First-principles data

Calculations on ZrTaAlC (P6₃mc, #186) with HSE12 yield a calculated band gap of 0.00 eV. Calculations on Sc₃Te₂Se (P-3m1, #164) with HSE yield a calculated band gap of 0.00 eV. Calculations on AlSBr (C2/m) with DD-PBE0 yield a calculated band gap of 5.51 eV. Calculations on Sb₂Se₂Te (R-3m, #166) (-3% [0001] uniaxial strain, lateral dimensions fixed) with HSE06+D3(BJ) yield a calculated band gap of 0.38 eV. With vdW-DF2, we obtain for Na₂ZnSnSeTe₃ (Cm, #8) a calculated band gap of 0.00 eV. With r²SCAN, we obtain for CoNi₃Cu₂Sn₂ (Fmmm, #69) (pressurized to 6 GPa) a calculated band gap of 0.00 eV. With DD-RSH-CAM, we obtain for RbCdGaBr₆ (P312, #149) a calculated band gap of 5.31 eV. With B3LYP, we obtain for MgTiIrTl (F-43m, #216) a calculated band gap of 1.46 eV. With DFT-LDA, we obtain for SrLiBi (P6₃/mmc, #194) a calculated band gap of 0.43 eV. With HSE, we obtain for HfTa₂C₃ (Immm, #71) a calculated band gap of 0.00 eV. Calculations on TaZr₂Si₃C₆ (P3m1, #156) with HSE yield a calculated band gap of 0.00 eV. With GGA-PBEsol, we obtain for FeAlGe (P4/nmm, #129) (+4.5% shear, axes [110] and [001]) a calculated band gap of 0.00 eV. With GGA-PBEsol, we obtain for SiC (Imm2, #44) a calculated band gap of 0.28 eV. In experiments on SiC (2H, P63mc), the band gap is 3.3 eV (indirect). With HISS, we obtain for Ti2Ni (I4/mmm) (+1.2% biaxial strain in the (001) plane) a calculated band gap of 0.00 eV. Calculations on CrSnO2 (P63/mmc) with MVS yield a calculated band gap of 0.00 eV. Calculations on Al3PAs2 (Pmm2) with HSE yield a calculated band gap of 1.90 eV. With SOGGA, we obtain for CdMnP (P4/nmm) a calculated band gap of 0.00 eV. Calculations on PbSnO₃ (R-3, #148) with HISS yield a calculated band gap of 4.70 eV. In the lab, PbSnO3 (Fd-3m) shows a band gap of 2.8 eV (powder, UV-vis diffuse reflectance). With r2SCAN+rVV10, we obtain for ThCr2Si2-type SrCo2Si2 (I4/mmm) (-1% biaxial strain in the (001) plane) a calculated band gap of 0.00 eV. Calculations on AlBN₂ (P-4m2, #115) ([100] axis strained uniaxially by -1.5%) with r²SCAN yield a calculated band gap of 3.05 eV. Calculations on BaCdS₂ (R-3m, #166) with evGW0@r2SCAN yield a calculated band gap of 4.16 eV. With PBEsol+SOC, we obtain for Fe₂CoPtNi₂ (P4mm, #99) a calculated band gap of 0.00 eV. Calculations on Ta₂Os (P-3m1, #164) with HSE yield a calculated band gap of 0.00 eV. With GGA-PBEsol, we obtain for rhombohedral LaFeO₃ (pressurized to 5 GPa) a calculated band gap of 0.00 eV.